Calculated properties

monoclinic AlNbO4 (C2/m) | r2SCAN+D4 | volume 11.7 Å³/atom
Zr7Sn (P4/mmm, tetragonal) | r²SCAN | volume 22.9 Å³/atom
Hf2CSe MAX phase | r²SCAN | volume 15.9 Å³/atom
LaSbO2I2 (Cm, monoclinic) | r2SCAN+rVV10 | volume 26.1 Å³/atom
Sr2PdH6 (Fmmm, orthorhombic) | r²SCAN | volume 12.8 Å³/atom
CaAgAl2 (R-3m, rhombohedral) | GGA-PBEsol | volume 19.8 Å³/atom
ordered Sr0.2Ca0.8 (P6_3/mmc, hexagonal) | r2SCAN+rVV10 | volume 45.0 Å³/atom
LaNi2Rh2Sn (Cmmm, orthorhombic) | r²SCAN | volume 17.2 Å³/atom
Na2HfO3 (C2/m) | r2SCAN+rVV10 | volume 12.1 Å³/atom
NaBaCu2As2 (P-3m1, trigonal) | r2SCAN+rVV10 | volume 22.0 Å³/atom
Na2Ta2O5F2 (I41md) | r²SCAN | volume 13.1 Å³/atom
LiNb2Se4 (Pnnm, orthorhombic) | r2SCAN+D4 | volume 20.3 Å³/atom
Sn2(PO4)Cl (Ama2, orthorhombic) | r²SCAN | volume 17.9 Å³/atom; vs experiment: volume 17.37 Å³/atom (diffraction)
Li3BiBrCl5 (P1, triclinic) | GGA-PBEsol | volume 22.0 Å³/atom
antiperovskite Sr3PN (Pm-3m, cubic) | r2SCAN+rVV10 | volume 25.4 Å³/atom
Tl2MoO4 (P2_12_12_1, orthorhombic) | r2SCAN+rVV10 | volume 18.9 Å³/atom; vs experiment: Tl2MoO4 (P-3m1): volume 19.68 Å³/atom (350 K, diffraction)